* Sr3V2O8 (R-3m): HSE unit-cell parameter a 5.643 Å, c-axis length 20.06 Å, calculated density 4.438 g/cm³, mean NN distance 1.878 Å; vs lab value: a = 5.622, c = 20.115 Å (trigonal R-3m, 300 K, powder XRD)